Simulation summary

We ran r2SCAN on monoclinic SbNb2AsO10 (space group Pm) and found that its cell length a is 3.855 Å, its unit-cell edge length b is 3.730 Å, its c-axis length is 12.63 Å, its density is 4.961 g cm⁻³, its mean nearest-neighbour distance is 1.864 Å and its lattice angle β of the conventional cell is 91.98 deg.
We ran PET-OMat-S (machine-learned potential) on rhombohedral V3S2 (space group R32) and found that its lowest zone-center optical phonon frequency (negative if imaginary) is 167.1 1/cm.
We ran PET-OMat-S (machine-learned potential) on rhombohedral ordered InP0.5Sb0.5 (space group R3m) (remark: without LO-TO splitting) and found that its top zone-centre optical mode is 289 1/cm.
We ran PBEsol on HfTi7N8 (space group P2/m) (-1% biaxial strain in the (100) plane) and found that its largest Ti–ligand distance in the first coordination shell is 2.172 Å and its out-of-plane strain normal to (100) is 0.623 %.
We ran SevenNet-l3i5+D3(BJ) (machine-learned potential) on rhombohedral KLiTaNbO6 (space group R3) and found that its elastic stiffness coefficient c44 is 18.14 GPa, its νH is 0.301, its polycrystalline longitudinal elastic wave velocity vl is 4.711 km s⁻¹, its polycrystalline transverse sound velocity is 2.512 km s⁻¹ and its elastic Debye temperature θD is 355.0 K.
We ran r²SCAN+rVV10 on hexagonal B2NSb (space group P-6m2) and found that its V/N is 16 Å³/atom.
We ran PBE on Fe8Co3Si5 (space group Pm-3m) and found that its cell length a is 5.558 Å.
We ran r²SCAN+rVV10 on fcc thorium (input structure in space group I4/mmm) and found that its DOS within ~0.2 eV of EF is 1.145 states/eV per atom and its Fermi-surface average of vF is 7.150 10⁵ m/s.
We ran r2SCAN on monoclinic CrMoB8 (space group C2/m) (keeping the CrMnB8 lattice) and found that its DOS within ~0.2 eV of EF is 0.103 states/eV per atom.
When monoclinic ordered Zr0.5Ti0.5H2 (space group C2/m) (-3% (001) biaxial strain) is calculated with MACE-MPA-0 (machine-learned potential) (remark: doubtful), the strain-induced change in total energy is 10.58 meV atom⁻¹ and the half-trace of the in-plane stress tensor (compression negative) is -6.735 GPa.
We ran PBE on orthorhombic W2MoO9 (space group Cmmm) (-0.5% (001) biaxial strain) and found that its strain-induced change in total energy is 1.257 meV atom⁻¹ and its half-trace of the in-plane stress tensor (compression negative) is -2.241 GPa.
We ran PBE on orthorhombic barium iron niobate (space group Amm2) (-1.5% (001) biaxial strain) and found that its net magnetization is 0.4 Bohr magnetons per atom.
When tetragonal tantalum dioxyfluoride (space group P4/mmm) is calculated with PBE, the calculated band-gap energy is 1.3 eV. In the lab, TaO2F (Pm-3m) shows an optical gap of 4.1 eV (powder, diffuse reflectance).
We ran rev-vdW-DF2 on PbCdS2 (space group Cm) (on the lattice of PbCdSe2) (remark: doubtful: a control may not isolate what it is meant to, or may not be quite as described) and found that its mean nearest-neighbour distance is 2.596 Å and its ⟨d⟩ from the S site to its 5 NNs is 2.981 Å.
We ran PET-MAD-S 1.6 (machine-learned potential) on hexagonal boron nitride (space group P-6m2) (remark: doubtful: it includes the strain energy of another functional's geometry) and found that its total energy with respect to the P63/mmc structure is -6.50 meV atom⁻¹.
When monoclinic ordered ReSe0.5Te1.5 (space group P2_1/m) is calculated with r2SCAN, the calculated band-gap energy is 0.0 eV.
When rhombohedral Nb2Zr2TiN5 (space group R-3m) is calculated with MACE-MPA-0 (machine-learned potential), the lowest zone-center optical phonon frequency (negative if imaginary) is 66.01 1/cm.
We ran PBEsol on monoclinic Pt2Ni2SiGe3 (space group Pm) (+3.38% shear, axes [001] and [010]) and found that its mean nearest-neighbour distance is 2.375 Å, its smallest first-neighbour distance of nickel is 2.337 Å and its largest Ni–ligand distance in the first coordination shell is 3.078 Å.
When Al3NPAs (space group P3m1) is calculated with PBE (remark: doubtful: it includes the strain energy of another functional's geometry), the E_form is -0.5 eV per atom.
When anatase titanium dioxide (space group I4_1/amd) (at 9 GPa) is calculated with PBEsol, the V/N is 11 Å³/atom. Experimentally, TiO2 (I41/amd) at ambient pressure has a volume of 12.01 Å³/atom (diffraction).
We ran LDA on monoclinic In3Al2P4Sb (space group Cm) and found that its hole conductivity effective mass (directional harmonic mean) is 0.316 m_e.
We ran PBEsol on monoclinic Cd3ZnS2Se2 (space group Pm) (+1.2% (001) biaxial strain) and found that its largest S–ligand distance in the first coordination shell is 2.562 Å and its out-of-plane strain normal to (001) is -1.022 %.
When L12 AuCu3 (space group Pm-3m) (+2.25% shear, axes [110] and [001]) is calculated with PBE+D3, the calculated band-gap energy is 0.0 eV. As measured, unstrained AuCu3 (Pm-3m) has a band gap of 0 eV (a metal, no gap).
We ran MACE-MPA-0+D3(BJ) (machine-learned potential) on zinc blende silicon carbide (-3% (001) biaxial strain) and found that its V/N is 10 Å³/atom. Experiment gives unstrained SiC (F-43m) a volume of 10.35 Å³/atom (diffraction).
When tetragonal strontium bromide iodide (space group P4/nmm) is calculated with PET-OMat-S (machine-learned potential), the V/N is 39 Å³/atom.
We ran HSE06 on Li4Cd2PbGeS8 (space group Pm) (at 0.5 GPa) and found that its calculated minimum direct energy gap is 2.432 eV.
When monoclinic Zr4Ti2NbMoSi8 (space group Cm) (uniaxially strained by -0.8% along [010]) is calculated with PBE, the V/N is 16 Å³/atom.
When trigonal Hg2Cd2S3Se (space group P3m1) is calculated with mBJ, the hole conductivity effective mass (directional harmonic mean) is 0.368 m_e.
When Nb3MoRu5Co3 (space group Pmm2) (-1% uniaxial strain along [001]) is calculated with LDA, the DOS within ~0.4 eV of EF is 1.041 states/eV per atom, the strain-induced change in total energy is 1.058 meV atom⁻¹ and the applied uniaxial stress (σ > 0 for tension) is -1.943 GPa.
When monoclinic MgCd2ZnO4 (space group Pm) is calculated with vdW-DF (remark: doubtful: it includes the strain energy of another functional's geometry), the E_form is -1.7 eV per atom.
We ran PBEsol on cubic SrTi2SnO6 (space group Fm-3m) and found that its E_form is -2.8 eV per atom.
We ran PBE+U on monoclinic Ag3Fe3CrO8 (space group C2/m) and found that its net magnetization is 0.1 Bohr magnetons per atom.